crystal, space group, case, method, average volume per atom [Å3/atom], expt.
SrMg2InSn, Fmm2, -, DFT-PBEsol, 27.3, -
TaN, I41md, +2.4% biaxial strain in the (001) plane, DFT-PBEsol, 11.0, unstrained TaN (P6/mmm): volume = 11.31 Å³/atom (diffraction)